| crystal | space group | case | measured | method | result |
|---|---|---|---|---|---|
| In2Ge2O7 | Fd-3m | +0.75% biaxial strain in the (111) plane | unstrained In2Ge2O7 (C2/m): band gap = 4.43 eV | HSE06 | calculated minimum direct energy gap 3.130 eV; total energy per atom referenced to zero strain 0.971 meV per atom; avg. in-plane stress (+ = tension) 2.203 GPa |
| SrHfO3 | Cmcm | +1% uniaxial strain along [100] | SrHfO3 (Pnma): band gap = 6.1 eV (film, spectroscopic ellipsometry) | HSE06 | calculated minimum direct energy gap 4.947 eV; total energy per atom referenced to zero strain 0.454 meV per atom; uniaxial tensile stress (negative in compression) 0.824 GPa |